DFT results

MACE-MPA-0 (machine-learned potential) run on MnFeNi₄Cu₂N₂ (space group I4/mmm) (remark: not the ground state) finished: formation enthalpy = -0.08 eV/atom
rVV10 run on Hf₂SnPtSe₈ (space group P2/m) finished: mean atomic volume = 25.4 Å³ per atom
MVS run on rhombohedral InSe, +3% [11̄00] uniaxial strain, lateral dimensions fixed finished: calculated Eg = 1.45 eV [experiment: unstrained InSe (γ, R3m): band gap = 1.29 eV]
r2SCAN run on ZrGeO₄ (space group Cmmm) finished: static dielectric constant = 23.3
HSE06 run on SrPbCu₂O₂S₂ (space group P3m1) finished: calculated Eg = 0.00 eV
PBEsol run on Cd₂Si₂AsN₃ (space group C2) finished: calculated density = 5.828 g cm⁻³, average nearest-neighbor distance ⟨dNN⟩ = 1.943 angstrom, unit-cell edge length a = 9.493 angstrom, b-axis lattice constant = 4.978 angstrom, unit-cell parameter c = 5.396 angstrom, conventional unit cell angle β = 117.2 degrees
PBEsol run on Sc₂ZnGeN₄ (space group I4̄), +2.4% (110) biaxial strain, out-of-plane dimension fixed finished: minimum optical phonon frequency ω_min at the Γ point (imaginary modes negative) = 163.8 cm-1, mean clamped-ion dielectric constant = 6.730, n_avg (long-wavelength limit, mean over directions) = 2.594
PBEsol+D3(BJ) run on AlN (space group R3m) (remark: doubtful: it includes the strain energy of another functional's geometry) finished: total energy per atom referenced to the wurtzite (B4) structure = 14.05 meV/atom
PET-MAD-S 1.6 (machine-learned potential) run on SnPb₂S₂I₂ (space group C2/m) finished: bulk modulus B0 = 20 GPa
r2SCAN run on LiBrF₄ (space group I4̄) finished: formation enthalpy = -1.69 eV/atom
PET-MAD-S 1.6 (machine-learned potential) run on Ba₂Cd (space group C2/m) finished: mean atomic volume = 46.5 Å³ per atom [experiment: Ba2Cd (I4/mmm): volume = 46.23 Å³/atom (diffraction)]
r2SCAN run on IrAlCu₂ (space group P4mm) finished: bulk resistivity at room temperature = 8.4 μΩ cm
SevenNet-0 (machine-learned potential) run on Ga2AlSb2As (space group Imm2) finished: Debye characteristic temperature from elastic data = 219.2 K
LDA run on Sc2SeS2 (space group Pm) (remark: doubtful: it includes the strain energy of another functional's geometry) finished: formation enthalpy = -1.91 eV/atom
r2SCAN+rVV10 run on TaNi₂Si₃ (space group P4̄m2) finished: mean atomic volume = 14.1 Å³ per atom
HSE06 run on SiC (space group P42/mnm), -2% uniaxial strain along [100] finished: calculated direct gap Eg,dir = 3.678 eV [experiment: unstrained SiC (3C, F-43m): smallest direct gap = 6.0 eV (298 K)]
PBEsol run on Hf2WCu (space group P4/mmm) finished: formation enthalpy = -0.05 eV/atom
r2SCAN run on RuCu₃Al₄ (space group Cmmm) finished: calculated Eg = 0.00 eV
DD-RSH-CAM run on YScV₂O₈ (space group I4̄) finished: calculated Eg = 5.33 eV
mBEEF run on V₄GaGe (space group P4/mmm) finished: mean density of states in a window of roughly ±0.2 eV centred on EF = 0.676 states/eV per atom
PBEsol run on TaNiCu2 (space group P4/mmm) finished: minimum optical phonon frequency ω_min at the Γ point (imaginary modes negative) = 136.5 cm-1
r2SCAN run on Au3InBi2 (space group I4/mmm) finished: calculated density = 12.55 g cm⁻³, average nearest-neighbor distance ⟨dNN⟩ = 2.866 angstrom, unit-cell edge length a = 4.121 angstrom, unit-cell parameter c = 17.52 angstrom, ⟨d⟩ from the In site to its 6 NNs = 2.895 angstrom
rev-vdW-DF2 run on 4H-SnS₂, under 2 GPa pressure (remark: without LO-TO splitting) finished: ω_max(Γ) = 350 cm-1 [experiment: SnS2 (P-3m1) at ambient pressure: highest zone-centre phonon = 339 cm⁻¹ (single crystal, room-temperature far-infrared reflectivity)]
r2SCAN run on cubic Laves phase HfNi₂ finished: bulk resistivity at room temperature = 57.8 μΩ cm